According to r²SCANh, CdZn15Al16O16N16 in Cm has a volume of 11 Å³/atom. According to DFT (r2SCAN), RbHfTiN3 in Cmcm has a volume of 14 Å³/atom. According to r²SCAN+rVV10, Na2PdF5 in P21/c has a volume of 13 Å³/atom. According to r²SCAN+rVV10, K2TeOF4 in Cmcm has a volume of 17 Å³/atom. As measured, K2TeOF4 (Cmcm) has a volume of 17.95 Å³/atom (diffraction).